r²SCAN gives Ir8Fe in I4/mmm (+3% biaxial strain in the (001) plane) a near-EF spin polarization of 17.25 %, a maximum local spin moment of 3.199 μB and a mean in-plane stress (negative in compression) of 15.15 GPa.
r2SCAN+D3(BJ) gives C4Cl2F6Te in C2/c a computed minimum direct band gap of 3.253 eV.
HSE06 gives Mo2MnMgO8 in P2 a magnetization M of 0.4 μB/atom.
As measured, unstrained MgGeO3 (Pbca) has an optical gap of 5.68 eV (polycrystal, 295 K, diffuse reflectance). HSE06 gives post-perovskite MgGeO3 in Cmcm (-1% biaxial strain in the (100) plane) a computed minimum direct band gap of 4.875 eV and a median photon energy of the optical transitions of 13.12 eV.
r2SCAN+rVV10 predicts that Cu4P2O9 in Pnma (on the lattice of Ni4P2O9) has a maximum local spin moment of 0.734 μB.
r²SCAN gives Bi2MnCa3O9 in P-3m1 a D(E) averaged from about 0.4 eV below to about 0.4 eV above EF of 0.082 states/eV per atom, a near-EF spin polarization of 7.49 % and a maximum local spin moment of 2.876 μB.
Experiment gives unstrained CdS (phase not stated) a band gap of 2.4 eV (direct, bulk). HSE06 predicts that CdS in R3m (+3% uniaxial strain along [1-100], other dimensions held) has a computed band gap of 2.1 eV.
SevenNet-l3i5+D3(BJ) (machine-learned potential) gives ordered Al0.5Ga0.5Te in Cm a lowest optical-branch frequency at the BZ center (negative for an imaginary mode) of 34.77 1/cm.